PBEsol run on CuV₂O₆ (No. 2), ε_biax = -0.75% in the (010) plane finished: net magnetization = 0.1 μB/atom
HSE06 run on LiCrS2 (C2/m), +1.6% biaxial strain in the (001) plane finished: highest spin magnetic moment among all atomic sites = 2.992 μ_B [measured: unstrained LiCrS2 (P-3m1): ordered moment = 2.26 μB (powder, for Cr, neutron diffraction)]
LDA run on PtPdSi2 (P21/m), +2.4% uniaxial strain along [001] finished: mean density of states in a window of roughly ±0.2 eV centred on E_F = 0.280 states/eV per atom
PBEsol run on CsW₂O₆ (No. 227), ε_biax = +2% in the (001) plane (remark: doubtful) finished: mean density of states in a window of roughly ±0.4 eV centred on E_F = 0.500 states/eV per atom